According to PET-OMAD-S (machine-learned potential), cubic AgCl [F4̄3m, cubic] (ε_[110] = +3%, uniaxial) has an E(ε) − E(0) of 0.706 meV per atom and a uniaxial tensile stress (negative in compression) of 0.339 GPa.
According to DFT-PBEsol, AgInOS [P3m1] has a mean atomic volume of 19.2 Å³/atom.
At the DFT-PBE level, InGa3As2Sb2 [Pm] shows a shortest center-to-vertex distance in the Ga coordination polyhedron of 2.532 Å and a maximum first-shell bond length around gallium of 2.714 Å.
At the DFT-PBEsol level, AlMn [Pm-3m] (remark: not the ground state) shows a theoretical density of 5.514 g/cm3, an average nearest-neighbor distance ⟨dNN⟩ of 2.521 Å, an a of 2.911 Å and a mean Al-site bond distance (CN = 8) of 2.521 Å. As measured, it has a = 2.98 Å (CsCl type). As measured, AlMn (τ (L1_0), P4/mmm) has a density of 5.2 g/cm³.
At the DFT-PBEsol level, orthorhombic Ta₃WO₈ [Cmmm, orthorhombic] shows a mean atomic volume of 11.5 Å³/atom.
According to DFT-PBEsol, tetragonal SiGe₂N₄ [I4̄2d, tetragonal] (-1.5% biaxial strain parallel to (001)) (remark: without LO-TO splitting) has an ω_max(Γ) of 904 1/cm.
According to DFT-HSE06, monoclinic Pb₃ZrTi₂O₉ [Pm, monoclinic] has a theoretical electronic band gap of 3.50 eV.
According to DFT-PBEsol, tetragonal Na₂LaNdO₄ [I4̄m2, tetragonal] (ε_[110] = +3%, uniaxial) has a mean atomic volume of 15.6 Å³/atom.
According to PET-OMAD-S (machine-learned potential), In2GaPSb2 [I-4m2] (+2% uniaxial strain along [001]) has an E(ε) − E(0) of 1.620 meV per atom and a uniaxial tensile stress (negative in compression) of 0.905 GPa.
At the MACE-MPA-0 (machine-learned potential) level, monoclinic PtPdCo₂ [C2/m, monoclinic] shows a bulk modulus of 194 GPa.
According to DFT-PBE, monoclinic ordered Sc₀.₇₅In₀.₂₅N [P2₁/m, monoclinic] has a ΔE relative to the P2/m configuration of -6.429 meV per atom.
At the SevenNet-l3i5 (machine-learned potential) level, rhombohedral Cs₂IrCl₃I₃ [R3m, rhombohedral] shows a ΔHf of -1.07 eV atom⁻¹.
At the PET-OMat-S (machine-learned potential) level, tetragonal CoCu₂In [P4mm, tetragonal] shows a VRH shear modulus G of 29.13 GPa, a Young's modulus (Voigt–Reuss–Hill average) of 80.90 GPa, a stiffness matrix element C11 of 128.1 GPa, a stiffness matrix element C12 of 122.2 GPa, a stiffness matrix element C13 of 112.4 GPa and a stiffness matrix element C33 of 142.3 GPa.
At the DFT-r2SCAN level, TiGeO4 [F-43m] (at 4.5 GPa) (remark: without LO-TO splitting) shows an ω_max(Γ) of 1105 1/cm.
According to DFT-PBEsol, a freestanding sheet of HfVS₄ (+0.8% in-plane uniaxial strain perpendicular to the shortest lattice vector) has an a of 3.388 Å, a unit-cell edge length b of 5.937 Å, an average nearest-neighbor distance ⟨dNN⟩ of 2.402 Å, a thickness between the outermost atoms of 2.950 Å, a shortest center-to-vertex distance in the S coordination polyhedron of 2.378 Å and a maximum first-shell bond length around sulfur of 2.508 Å.
According to DFT-PBEsol, Na3Ag3P2 [Pmmm] has a theoretical density of 3.841 g/cm3, an average nearest-neighbor distance ⟨dNN⟩ of 2.599 Å, an a of 4.811 Å, a unit-cell edge length b of 5.012 Å, a c lattice constant of 8.149 Å and an average distance from the Ag site to its first coordination shell of 2.709 Å.
According to CHGNet 0.3.0 (machine-learned potential), CoRh2CuAl8 [Cmmm] (-2% biaxial strain in the (100) plane) has a mean atomic volume of 15.8 Å³/atom.
At the DFT-PBEsol level, α-quartz-type GaAsO4 [P3121] (-0.8% biaxial strain in the (10-10) plane) shows a mean atomic volume of 13.7 Å³/atom. In experiments on unstrained GaAsO4 (P3121), the volume is 13.61 Å³/atom (173 K, diffraction).
According to DFT-PBEsol, orthorhombic ordered PbHf₀.₅Ti₀.₅O₃ [Pmm2, orthorhombic] has a ΔHf of -2.53 eV atom⁻¹.
At the LDA (VWN) level, monoclinic HfTiVN₃ [C2/m, monoclinic] shows a total magnetic moment per atom of 0.00 μ_B/atom.
According to DFT-PBEsol, tetragonal LiCaSb [P4/nmm, tetragonal] ((001) in-plane biaxial strain of +3%, no out-of-plane cell relaxation) (remark: without LO-TO splitting) has an ω_max(Γ) of 355 1/cm.
According to DFT-PBE, Ta2Si3C5 [P3m1] has a theoretical density of 6.961 g/cm3, an average nearest-neighbor distance ⟨dNN⟩ of 1.962 Å, an a of 3.209 Å, a c lattice constant of 13.54 Å and a mean Ta-site bond distance (CN = 4) of 2.074 Å.
At the DFT-PBE level, M'-LuTaO4 [P2/c] (-1% uniaxial strain along [010]) shows an electron effective mass m* of 1.94 m_0.
According to DFT-PBE, tetragonal Hf₂Au [I4/mmm, tetragonal] has a mean atomic volume of 20.4 Å³/atom. In the lab, it shows a volume of 20.19 Å³/atom (diffraction).